Simulation summary

Experimentally, CaIrO3 (Cmcm) has a volume of 11.31 Å³/atom (205 K, diffraction). vdW-DF2 predicts that CaIrO3 (Cmcm) has an average volume per atom of 12.2 Å³/atom.
In the lab, Tl2SeO4 (Pnma) shows a volume of 18.84 Å³/atom (291 K, diffraction). PBE+D3 predicts that thallium selenate (Tl2SeO4) (No. 62) (remark: D3 may have made this false) has an average volume per atom of 20.7 Å³/atom.
In the lab, Ca2Ta2O7 (Fd-3m) shows a volume of 12.67 Å³/atom (diffraction). DFT-PBE predicts that calcium pyrotantalate (Ca2Ta2O7) (No. 5) has an average volume per atom of 13.2 Å³/atom.
When TmTe (Fm-3m) is measured, the volume is 27.67 Å³/atom (diffraction). revPBE predicts that rock-salt thulium monotelluride (4f electrons treated as valence) has an average volume per atom of 32.3 Å³/atom.
Experimentally, CrBr3 (R-3) has a volume of 25.74 Å³/atom (diffraction). HSE06+D3 predicts that rhombohedral chromium tribromide (remark: D3 may have made this false) has an average volume per atom of 25.5 Å³/atom.
When AsI3 (R-3) is measured, the volume is 40.19 Å³/atom (diffraction). rVV10 gives AsI3 (R-3) (remark: it relaxed far from the starting structure) an average volume per atom of 37.9 Å³/atom.
As measured, GdSi (Pnma) has a volume of 22.12 Å³/atom (diffraction). DFT-r2SCAN predicts that GdSi (Pnma) has an average volume per atom of 22.3 Å³/atom.
vdW-DF-cx gives manganese germanium diphosphide chalcopyrite an average volume per atom of 19.7 Å³/atom.
As measured, Cs2In2Te6O16 (P-1) has a volume of 17.95 Å³/atom (298 K, diffraction). AM05 predicts that Cs2In2Te6O16 (No. 2) has an average volume per atom of 18.7 Å³/atom.
In the lab, Ag2Mo2O7 (P-1) shows a volume of 13.36 Å³/atom (diffraction). revPBE gives triclinic silver dimolybdate (remark: it relaxed far from the starting structure) an average volume per atom of 28.6 Å³/atom.
In experiments on CrSi2 (P6222), the volume is 12.02 Å³/atom (diffraction). r²SCAN+D3 predicts that C40 CrSi2 (P6222) has an average volume per atom of 11.4 Å³/atom.
In experiments on TaCl4 (C2/m), the volume is 24.57 Å³/atom (diffraction). HSE06+D3 predicts that tantalum tetrachloride (TaCl4) (No. 12) has an average volume per atom of 23.8 Å³/atom.
Measurements on CsAuCl3 (I4/mmm) find a volume of 30.49 Å³/atom (diffraction). DFT-PBEsol gives tetragonal CsAuCl3 perovskite (I4/mmm) an average volume per atom of 29.1 Å³/atom.
As measured, CuSr2O2Br2 (I4/mmm) has a volume of 19.50 Å³/atom (diffraction). DFT-PBEsol gives CuSr2O2Br2 (No. 139) an average volume per atom of 19.5 Å³/atom.
DFT-PBEsol gives HfAu (P4/nmm) an average volume per atom of 18.8 Å³/atom.
As measured, KHF2 (I4/mcm) has a volume of 13.68 Å³/atom (diffraction). RPBE predicts that tetragonal potassium bifluoride has an average volume per atom of 15.9 Å³/atom.